Calculated properties

GaAl₂P₃ (space group Imm2), (010) surface, 5.8 Å thick by DFT-PBE → calculated smallest direct gap 0.748 eV
Sr₂PH (space group P3m1) by hybrid DFT (HSE06) → calculated smallest direct gap 2.236 eV
GeSiN₂O (space group P2₁), (100) surface, 19.2 Å thick by DFT-PBE → calculated smallest direct gap 3.204 eV
W₂MoS₃Se₃ (space group Cm), 2D sheet, 1-layer by HSE06@PBE → calculated smallest direct gap 2.262 eV
tetradymite-type Sb₂SeTe₂, 2D sheet, 3-layer stack by hybrid DFT (HSE06) → calculated smallest direct gap 0.440 eV [expt.: bulk Sb2SeTe2 (R-3m): band gap = 0.34 eV (296 K, optical transmission)]
Ga₃AlN₄ (space group P3m1) by AM05 → calculated smallest direct gap 2.443 eV [expt.: Ga3AlN4 (alloy, P63mc): band gap = 3.95 eV (film, 106 nm, 300 K, spectroscopic ellipsometry)]
Sb₂SSeTe (space group P2₁/m), (010) surface, 4.1 Å thick by HSEsol → calculated smallest direct gap 2.436 eV
chalcopyrite LiInTe2 (space group I-42d), (110) surface, 4.6 Å film by hybrid DFT (HSE06) → calculated smallest direct gap 2.531 eV [expt.: bulk LiInTe2 (tetragonal, I-42d): band gap = 1.5 eV (direct)]
Si₂GeSn (space group P3m1), (112̄0) surface, slab thickness 4.1 Å, H-passivated by DFT (r2SCAN) → calculated smallest direct gap 3.417 eV
2H-SiGe, (112̄0) surface, slab thickness 5.9 Å, H-passivated by GLLB-SC → calculated smallest direct gap 3.806 eV
Na3Cu2F5 (space group I4/mmm), (110) surface, 4.8 Å film by PBE+U+D3(BJ) → calculated smallest direct gap 1.565 eV
Cd₂SSe (space group R3m) by GLLB-SC → calculated smallest direct gap 1.681 eV
HfTiO₄ (space group P2₁), (100) surface, 9.9 Å thick by DFT-PBE → calculated smallest direct gap 2.406 eV
InGaO₃ (space group R3̄), (0001) surface, 18.8 Å thick by HSE06@PBE → calculated smallest direct gap 3.309 eV [expt.: bulk InGaO3 (β-Ga2O3 type, C2/m): band gap = 3.3 eV (approximate)]
Ga2AlSb3 (space group I-4m2) by DFT (r2SCAN) → calculated smallest direct gap 0.733 eV
HfGeTe₄ (space group Cmc2₁), (110) surface, 11.5 Å thick by HSE06@PBE → calculated smallest direct gap 1.132 eV
Ga₂Al₃P₂As₃ (space group Imm2) by HSEsol → calculated smallest direct gap 2.044 eV
W₂SSe₃ (space group Pmn2₁), 2D sheet, 1-layer by PBE+D3(BJ) → calculated smallest direct gap 1.667 eV
HfZrO4 (space group Pmmn), (100) surface, 5.4 Å film by HSE06@PBE → calculated smallest direct gap 4.414 eV
Ga₃Al₂As₂Sb₃ (space group R3m), (112̄0) surface, 6.4 Å thick by DFT (LDA) → calculated smallest direct gap 0.288 eV
ZnCl2 (space group R-3m) by HSE06@PBE → calculated smallest direct gap 5.715 eV
alpha-quartz SiO₂ (space group P3₂21), (0001) surface, 9.2 Å thick by hybrid DFT (HSE06) → calculated smallest direct gap 5.283 eV [expt.: bulk SiO2 (P42/mnm): optical gap = 8.75 eV (single crystal, 290 K, optical absorption threshold)]
BiInO₃ (space group Pnma), (100) surface, 9.1 Å thick by DFT-PBE → calculated smallest direct gap 1.834 eV
In₂SeS (space group R3m), 2D sheet, 1-layer by HSE06@PBE → calculated smallest direct gap 2.592 eV
SnSi2Ge3 (space group Imm2), (010) surface, 12.3 Å film, hydrogen-capped by HSE06@PBE → calculated smallest direct gap 1.185 eV
Zn₂GeS₄ (space group I4̄2m), (101) surface, 4.7 Å thick by DFT (LDA) → calculated smallest direct gap 2.814 eV
Lu₂YN₃ (space group Immm) by DFT-PBE → calculated smallest direct gap 0.717 eV
wurtzite AlP (space group P6₃mc) by PBE+D3(BJ) → calculated smallest direct gap 2.414 eV [expt.: AlP (zincblende, F-43m): smallest direct gap = 3.62 eV (300 K, excitonic gap, photoluminescence)]
Cs₂TiCl₃Br₃ (space group R3m) by hybrid DFT (HSE06) → calculated smallest direct gap 2.942 eV
TiSi₃C₄ (space group P3m1), (112̄0) surface, 7.8 Å thick by AM05 → calculated smallest direct gap 0.779 eV
GeSiO₄ (space group Cmmm), (100) surface, 12.1 Å thick by hybrid DFT (HSE06) → calculated smallest direct gap 4.717 eV
Ga₂AlAs₃ (space group P3m1), (112̄0) surface, 8.1 Å thick by HSE06@PBE → calculated smallest direct gap 1.942 eV